Calculated properties

We ran r2SCAN on an ultrathin sheet of Bi$_{2}$Br$_{3}$I$_{3}$ (+1.2% uniaxial strain in its plane, at right angles to a shortest lattice vector) (remark: doubtful) and found that its ionization energy is 7.06 eV.
When wurtzite GaSb (P63mc) (+2% biaxial strain in the (10-10) plane) is calculated with PBEsol, the volume is 29.3 Å3/atom.
When Ta6AlSiC4 (P-6m2) is calculated with PET-OMat-S (machine-learned potential), the elastic stiffness coefficient c$_{44}$ is 175.1 GPa.
When the lutetium gallium aluminum nitride LuGaAlN$_{3}$ (Imm2) is calculated with PBE, the mass density is 8.106 g/cm3, the mean nearest-neighbour (NN) spacing is 2.096 Å, the lattice parameter along the a axis is 3.075 Å, the b is 4.541 Å, the cell length c is 9.203 Å and the ⟨d⟩ from the Lu site to its 6 NNs is 2.279 Å.
In experiments on Al2O3 (corundum, R-3c), the highest zone-centre phonon is 751 cm⁻¹ (ceramic, Raman backscattering). We ran PBEsol on Al2O3 (P3121) (remark: without LO-TO splitting) and found that its maximum zone-center phonon frequency (no LO-TO splitting) is 960 cm-1.
Experiment gives FeTi (bcc, Pm-3m) at ambient pressure a = 2.976 Å. Experiment gives FeTi (CsCl type, Pm-3m) at ambient pressure a density of 6.5 g/cm³. We ran PBE on B2 FeTi (at 8 GPa) and found that its lattice parameter along the a axis is 2.916 Å, its mass density is 6.945 g/cm3, its mean nearest-neighbour (NN) spacing is 2.525 Å, its distance from titanium to the closest atom in its first coordination shell is 2.525 Å, its largest Ti–ligand distance in the first coordination shell is 2.525 Å and its ΔV/V is -3.796 %.
When CdO (Fm-3m) is measured, the volume is 12.95 Å³/atom (diffraction). When the cadmium oxide CdO (Fm$\bar{3}$m) is calculated with PBE, the volume is 13.6 Å3/atom.
We ran PBEsol on PtNiGe2 (P21/c) (-2.4% uniaxial strain along [001]) and found that its electronic density of states near the Fermi level (within about 0.4 eV) is 0.313 states/eV per atom, its strain energy E$_{s}$ is 4.348 meV per atom and its uniaxial stress (tension positive) is -3.896 GPa.
When MoO$_{6}$Te (P4/mmm) is calculated with PET-OMat-S (machine-learned potential), the volume is 13.9 Å3/atom.
We ran PET-MAD-S 1.6 (machine-learned potential) on Ag$_{5}$FI$_{4}$ (I4/mmm) and found that its volume is 27.9 Å3/atom.
We ran Stillinger-Weber (force field) on Cd$_{7}$S$_{4}$Te$_{4}$Zn (R3m) and found that its volume is 28.2 Å3/atom.
We ran rev-vdW-DF2 on Bi$_{3}$GeSbTe$_{7}$ (P3m1) (-1.5% biaxial strain in the (0001) plane) and found that its calculated min. direct gap is 0.403 eV.
We ran LDA (VWN) on GeSi$_{3}$Ti$_{3}$Zr (Pm) (+2.4% biaxial strain in the (001) plane, other dimensions held) and found that its electronic density of states near the Fermi level (within about 0.2 eV) is 0.332 states/eV per atom.
When the indium gallium aluminum oxide In$_{2}$GaAlO$_{6}$ (P$\bar{6}$m2) is calculated with HSE06, the calculated band gap E$_{g}$ is 3.22 eV.
When BiNaO3 (R-3) at ambient pressure is measured, the volume is 14.31 Å³/atom (diffraction). When ilmenite BiNaO$_{3}$ (at 1.5 GPa) is calculated with PBEsol, the volume is 14.5 Å3/atom.
We ran PET-MAD-S 1.6 (machine-learned potential) on Ta3VSe10 (Cm) (remark: without LO-TO splitting) and found that its maximum zone-center phonon frequency (no LO-TO splitting) is 293 cm-1.
As measured, unstrained InP (F-43m) has a volume of 25.27 Å³/atom (diffraction). When WZ InP (+1.5% uniaxial strain along [0001]) is calculated with r2SCAN, the volume is 26.0 Å3/atom.
When B1 OZn (+3% shear strain between [110] and [001]) is calculated with PBE, the mean nearest-neighbour (NN) spacing is 2.169 Å, the distance from oxygen to the closest atom in its first coordination shell is 2.169 Å and the largest O–ligand distance in the first coordination shell is 2.169 Å.
We ran rSCAN on WC-type NNb (P$\bar{6}$m2) and found that its electronic density of states near the Fermi level (within about 0.2 eV) is 0.085 states/eV per atom.
When the gallium aluminum phosphide GaAl$_{4}$P$_{5}$ (Imm2) (at 0.5 GPa) is calculated with PBEsol, the lattice parameter along the a axis is 3.860 Å, the b is 19.29 Å, the cell length c is 5.451 Å, the mass density is 2.722 g/cm3, the mean nearest-neighbour (NN) spacing is 2.360 Å and the distance from gallium to the closest atom in its first coordination shell is 2.356 Å.
In experiments on FePd (P4/mmm), a = 2.73, c = 3.73 Å (L1_0, small primitive tetragonal cell). When L10 FePd is calculated with PBE, the mass density is 9.740 g/cm3, the mean nearest-neighbour (NN) spacing is 2.687 Å, the lattice parameter along the a axis is 2.709 Å, the cell length c is 3.770 Å and the ⟨d⟩ from the Pd site to its 12 NNs is 2.695 Å.
When Ga$_{3}$NP$_{2}$ (Cmc2$_{1}$) (+1.6% uniaxial strain along [001]) is calculated with HSE06@PBE, the calculated min. direct gap is 2.487 eV.
We ran PBEsol on an ultrathin sheet of tin bismuth telluride SnBi$_{2}$Te$_{4}$ and found that its mean nearest-neighbour (NN) spacing is 3.075 Å, its z$_{max}$ − z$_{min}$ of the atomic positions is 11.16 Å, its lattice parameter along the a axis is 4.364 Å and its ⟨d⟩ from the Sn site to its 6 NNs is 3.124 Å.
When BaF$_{6}$Te (Fdd2) (+1% uniaxial strain along [010]) is calculated with PBEsol, the calculated band gap E$_{g}$ is 5.10 eV.